Benchmark for C18H20N4 (P-1)

### Volume
| source | value | notes |
|---|---|---|
| r2SCAN+rVV10 | 8.77 Å³/atom | calculated |
| measured | 9.42 Å³/atom | 223 K, diffraction |